Simulation summary

Crystal  Symmetry  System  experiment  Method  Atomic volume [A^3/atom]
magnesium sulfide MgS  R3m  -  MgS (Fm-3m): volume 17.61 Å³/atom (diffraction)  GGA-PBEsol  23.1
beta-Si3N4  P63/m  +3% uniaxial strain along [0001]  unstrained Si3N4 (P63/m): volume 10.40 Å³/atom (295 K, diffraction)  PET-OMat-S (machine-learned potential)  10.8
cesium silicide CsSi  I41/acd  -  CsSi (P-43n): volume 38.53 Å³/atom (293 K, diffraction)  MACE-MPA-0 (machine-learned potential)  39.3
18H-SiC  P3m1  -2% biaxial strain in the (11-20) plane  unstrained SiC (R3m): volume 10.35 Å³/atom (diffraction)  Tersoff (force field)  9.7
lithium vanadium oxide Li6V2O7  C2/m  -  -  PBE+U  9.1
Pb4SSeTe2  Pm  -  -  r²SCAN+rVV10  31.2
tetragonal WSi2  -  -  volume 13.48 Å³/atom (diffraction)  optB88-vdW  13.9
calcium strontium titanium oxide CaSrTi2O6  Pmm2  +2.25% uniaxial strain along [100]  -  GGA-PBE  12.3
BaMn2As2O10  Fddd  -  -  PBE+U  13.4
Cu2SbBr  R-3m  -  -  r2SCAN meta-GGA  19.5
yttrium scandium indium nitride YSc2In3N6  Cm  +1.2% biaxial strain in the (001) plane  -  GGA-PBE  13.0
HfV5CN5  P3m1  -  -  MACE-MPA-0 (machine-learned potential)  9.6
barium scandium tin oxide BaSc2SnO6  P4/mmm  -  -  PET-OMat-S (machine-learned potential)  14.2
ZnLa2TiO6  R-3  -  ZnLa2TiO6 (P21/c): volume 12.33 Å³/atom (diffraction)  MACE-MPA-0 (machine-learned potential)  12.6
CoAl3 intermetallic  P4/mmm  -  -  PET-OMat-S (machine-learned potential)  14.2
chalcopyrite CuGaSe2  -  -  volume 21.76 Å³/atom (293 K, diffraction)  DFT-LDA  21.0
umangite (Cu3Se2)  -  +2% biaxial strain in the (001) plane  unstrained Cu3Se2 (P-421m): volume 17.54 Å³/atom (diffraction)  GGA-PBE  18.1
Ge2CO6  C2  -  -  SevenNet-l3i5+D3(BJ) (machine-learned potential)  11.3
Hg2TeS  R-3m  -  -  GGA-PBEsol  23.8
Ru5Rh intermetallic  C2/m  +1.6% biaxial strain in the (001) plane  -  r2SCAN meta-GGA  14.0
BaAlSiH  P3m1  -  -  PET-OMat-S (machine-learned potential)  21.3
TiTaNbO6  C2/m  -  -  GGA-PBEsol  11.3
zinc sulfide ZnS  P63mc  +1.5% uniaxial strain along [0001]  unstrained ZnS (16-layer polytype, P63mc): volume 19.78 Å³/atom (diffraction)  Stillinger-Weber (force field)  19.8
hafnium zirconium oxide HfZrO4  P21/c  -  -  BLYP  13.3